First-principles data

r2SCAN+rVV10 gives SrZrGaSb (Amm2) an electronic DOS in a window of about ±0.2 eV centered on the Fermi energy of 0.593 states/eV per atom and a ⟨vF⟩ of 3.642 10⁵ m/s. EAM (force field) predicts that Fe5Ni (Cmmm) (-1% uniaxial strain along [100]) has a volume per atom of 11.5 Å3/atom. SevenNet-0 (machine-learned potential) gives W2VSi6 (Fmmm) a formation energy per atom of -0.44 eV per atom. PET-OMAD-S (machine-learned potential) predicts that 24R-carborundum has a volume per atom of 10.3 Å3/atom. When it is measured, the volume is 10.37 Å³/atom (24-layer polytype, diffraction).